Simulation summary

Calculations on PtBi2SnO6 (space group No. 146) with DFT (LDA) yield a volume of 13.9 Å3/atom. With HSE06+D3(BJ), we obtain for C20H8S2 (space group No. 14) (external pressure of 3 GPa) a volume of 9.1 Å3/atom. Experimentally, C20H8S2 (P21/c) at ambient pressure has a volume of 10.75 Å³/atom (173 K, diffraction). With HSE06+D3(BJ), we obtain for C32H30O8S2 (space group No. 2) (external pressure of 1 GPa) (remark: doubtful: the cell isn't fully relaxed) a volume of 9.0 Å3/atom. When C32H30O8S2 (P-1) at ambient pressure is measured, the volume is 9.78 Å³/atom (100 K, diffraction). Calculations on NiW3 (space group Fm-3m) with PET-OMat-S (machine-learned potential) yield a volume of 15.0 Å3/atom. With DFT-PBEsol, we obtain for MnNiGe4 (space group No. 123) a volume of 14.7 Å3/atom. With DFT-r2SCAN, we obtain for Pt2NiCu9 (space group No. 65) ((001) biaxial strain, ε = +4.5%) a volume of 12.2 Å3/atom. With PET-MAD-S 1.6 (machine-learned potential), we obtain for TlTaF8 (space group No. 38) a volume of 13.5 Å3/atom. Calculations on Na2Te5 (space group No. 12) with PET-MAD-S 1.6 (machine-learned potential) yield a volume of 33.5 Å3/atom. With SCAN, we obtain for Ti2Cr (space group I4/mmm) (-3% biaxial strain in the (001) plane) a volume of 14.6 Å3/atom. With DFT-r2SCAN, we obtain for Al4Bi2SeS (space group No. 119) a volume of 22.4 Å3/atom. With DFT-HSE06, we obtain for CdZn4O5 (space group No. 139) a volume of 10.6 Å3/atom. Calculations on KBa2O6I (space group R-3) (+0.8% uniaxial strain along [11-20]) with DFT-PBEsol yield a volume of 16.1 Å3/atom. With DFT-PBEsol, we obtain for Hf3Pt (space group No. 223) a volume of 19.0 Å3/atom. With DFT-r2SCAN, we obtain for WAu4 (space group No. 87) a volume of 17.0 Å3/atom. Calculations on CoTi2Cu2 (space group No. 164) with EAM (force field) yield a volume of 14.4 Å3/atom. Calculations on Mg2GeSiO6 (space group Cc) (+1.2% uniaxial strain along [001]) with rigid-ion Morse (force field) (remark: doubtful: this method may have relaxed the cell to another structure than the given one) yield a volume of 11.7 Å3/atom.